When GaP0.75As0.25 (alloy, F-43m) is measured, the band gap is 2.12 eV (300 K, indirect, single-crystal epitaxial film, optical measurement).
Task: estimate the DFT (PBEsol) result for Ga$_{4}$P$_{3}$As in #38 (+1.5% uniaxial strain along [100]).
Answer: calculated band gap 1.17 eV

Q: What does DFT (PBE) give for SrPbRu$_{2}$O$_{6}$ in #121 (+1% biaxial strain in the (001) plane)?
A: The calculated band gap is 0.00 eV.

Task: estimate the DFT (PBE) result for InAl$_{3}$P$_{2}$As$_{2}$ in #6 (+2.4% biaxial strain in the (001) plane).
Answer: calculated band gap 1.11 eV

Task: estimate the HSE06 hybrid DFT result for Li$_{5}$TaO$_{5}$ in #12 (-1.6% uniaxial strain along [100]).
Answer: calculated band gap 5.23 eV

Task: estimate the GW (G0W0 from PBE) result for tetragonal PbTiO3 in P4mm.
Answer: calculated band gap 3.24 eV

Q: What does HSE06 hybrid DFT give for CdZn2Ga2O6 in R3m (on the lattice of CdZn2In2O6)?
A: The calculated band gap is 1.77 eV.

Task: estimate the PBE0@PBE result for CsTlCl$_{2}$ in #164 (on the lattice of CsTlBr2).
Answer: calculated band gap 5.35 eV

Q: What does HSE06@PBE give for GeSi$_{2}$O$_{6}$ in #21 (+1% biaxial strain in the (010) plane)?
A: The calculated band gap is 6.52 eV.

Experimentally, unstrained Ga2PAs (alloy, F-43m) has a band gap of 2.0 eV (300 K).
Task: estimate the GW (G0W0 from PBEsol) result for Ga$_{2}$PAs in #115 (+0.75% shear strain between [110] and [001]).
Answer: calculated band gap 1.49 eV

Q: What does DFT (PBE) give for HfNbV$_{2}$O$_{8}$ in #12 (-1.2% biaxial strain in the (100) plane)?
A: The calculated band gap is 0.00 eV.

Task: estimate the DFT-LDA result for a 2D form of GaTe (on the lattice of GaSe).
Answer: calculated band gap 0.69 eV

Task: estimate the DFT (PBEsol) result for BaGeCO in #156 (remark: doubtful).
Answer: calculated band gap 0.45 eV

Q: What does HSEsol give for PbSiS4 in P-4m2 (on the lattice of GeSiS4)?
A: The calculated band gap is 1.32 eV.

Task: estimate the DFT (PBE) result for PtAlPb in #74.
Answer: calculated band gap 0.00 eV

Experiment gives PbSe0.5Te0.5 (alloy, Fm-3m) a band gap of 0.3 eV (300 K, optical gap).
Q: What does RPBE give for Pb2SeTe in R-3m?
A: The calculated band gap is 0.56 eV.

Q: What does WC give for Zr$_{2}$VN$_{3}$ in #164 (on the lattice of Zr2NbN3)?
A: The calculated band gap is 0.00 eV.

Q: What does HSE06 hybrid DFT give for HfZrGe$_{2}$O$_{8}$ in #38 (on the lattice of HfZrTi2O8)?
A: The calculated band gap is 2.18 eV.

Q: What does r²SCAN+D3(BJ) give for BaSb$_{2}$ in #191?
A: The calculated band gap is 0.00 eV.

Q: What does optB88-vdW give for LuScSi$_{2}$S$_{7}$ in #5 (at 8 GPa)?
A: The calculated band gap is 1.60 eV.

Task: estimate the DFT (PBE) result for a 2D form of GeO.
Answer: calculated band gap 2.78 eV

Q: What does LAK give for HgPbO3 in R32 (-2% biaxial strain in the (0001) plane)?
A: The calculated band gap is 0.00 eV.

Q: What does r2SCAN meta-GGA give for Ni$_{5}$CuAl$_{6}$ in #65 (+2.4% shear strain between [001] and [100])?
A: The calculated band gap is 0.00 eV.

Experiment gives unstrained MoN (hexagonal, ordered, P63mc) a band gap of 0 eV (a metal, no gap).
Q: What does r2SCAN meta-GGA give for MoN in P63/mmc (+1.6% biaxial strain in the (10-10) plane)?
A: The calculated band gap is 0.00 eV.

Q: What does rev-vdW-DF2 give for SnCuO$_{2}$ in #74?
A: The calculated band gap is 0.00 eV.